compound  symmetry  case  experiment  functional  remark  result
Cd3ZnCl8  -  isolated sheet  -  r2SCAN meta-GGA  -  ionization potential 8.12 eV
orthorhombic SiS2  Ibam  -  a = 5.564 Å (structure determination, on the paper's own axes), density = 2.02 g/cm³ (orthorhombic)  PBE+D3(BJ)  -  lattice constant a 5.391 Å; lattice constant b 9.544 Å; lattice constant c 5.520 Å; density 2.156 g/cm³; mean distance to the nearest neighbour 2.140 Å
MgCdCl4  -  sheet, +0.75% biaxial strain in its plane  -  HSE06@PBE  -  ionization potential 8.89 eV
NiAs-type FeS  -  on the lattice of FeSe  unstrained FeS (NiAs type, P63/mmc): ordered moment = 4 μB (for Fe)  DFT (PBEsol)  -  density of states within about 0.2 eV of the Fermi level 1.124 states/eV per atom; mean Fermi velocity 2.806 10⁵ m/s; spin polarisation near the Fermi level -39.12 %; largest spin moment on one atom 2.422 μB
ScYAl2O6  Imm2  -  -  MACE-MPA-0+D3(BJ) (machine-learned potential)  -  lowest optical phonon at the zone centre (negative if imaginary) -78.05 cm⁻¹
InAlS3  Cm  -  -  PBE+D3(BJ)  without LO-TO splitting  highest zone-center phonon 426 cm-1
WNi  P4/mmm  +1.6% biaxial strain in the (001) plane  -  DFT-LDA  doubtful  energy relative to the unstrained cell 9.892 meV/atom
YGa3  Pm-3m  -  -  DFT-LDA  -  volume 18.0 Å³/atom
Li2HfMoO6  R3  -0.8% biaxial strain in the (0001) plane  -  PET-OMat-S (machine-learned potential)  -  energy relative to the unstrained cell 1.466 meV/atom; mean in-plane stress, positive in tension -2.490 GPa
GaB2N3  C2/m  -  -  rev-vdW-DF2  doubtful  hole mass (harmonic mean over directions) 0.812 m_e
CaGa2P2  P63/mmc  -  -  DFT (PBE)  -  lowest optical phonon at the zone centre (negative if imaginary) 55.58 cm⁻¹
NiMn  R-3m  -  -  vdW-DF2  doubtful: it relaxed to a cell whose proportions differ from the given one's by over 8%  density of states within about 0.2 eV of the Fermi level 0.900 states/eV per atom; mean Fermi velocity 3.539 10⁵ m/s; spin polarisation near the Fermi level -48.39 %; largest spin moment on one atom 3.505 μB
WAg  Pm-3m  at 2 GPa  -  DFT-LDA  -  density of states within about 0.2 eV of the Fermi level 1.197 states/eV per atom; mean Fermi velocity 4.028 10⁵ m/s
β-Si3N4  -  at 20 GPa  Si3N4 (P63/m) at ambient pressure: volume = 10.39 Å³/atom (200 K, diffraction)  DFT (PBEsol)  -  volume 9.7 Å³/atom
Co2GaAl  P4/mmm  +2% biaxial strain in the (110) plane  -  RPBE  -  volume 12.4 Å³/atom
TaCSi  P3212  -  -  DFT (PBE)  -  calculated band gap 0.00 eV
Sr2CdP2  Ibam  -  -  PBE+D3  -  hole mass (harmonic mean over directions) 0.397 m_e
RuCoIrSi6  I4mm  -  -  DFT (PBEsol)  doubtful: it includes the strain energy of another functional's geometry  formation energy -0.43 eV/atom
AgCrS2  R3m  spins ferromagnetic  AgCrS2 (R3m): ordered moment = 2.66 μB (for Cr, at 1.5 K, by neutron diffraction, on a powder)  AM05  -  largest spin moment on one atom 2.618 μB
PtNiAl2  Pmn21  -3% biaxial strain in the (100) plane  -  DFT (PBE)  -  volume 13.6 Å³/atom
Pb2CdTe3  P-3m1  -  -  DFT (PBE)  -  bulk modulus 41 GPa
In4Ga2N3As3  Cm  -  -  DFT-LDA  -  formation energy -0.11 eV/atom
CaSbO3  Pm-3m  -  -  DFT-LDA  -  volume 14.1 Å³/atom
Zr3Si3N8  R3  -4.5% biaxial strain in the (0001) plane  -  DFT (PBEsol)  -  lattice constant a 8.773 Å; lattice constant c 6.892 Å; density 5.097 g/cm³; mean distance to the nearest neighbour 1.797 Å; shortest distance from Zr to its first shell of neighbours 1.977 Å; longest distance from Zr to its first shell of neighbours 2.269 Å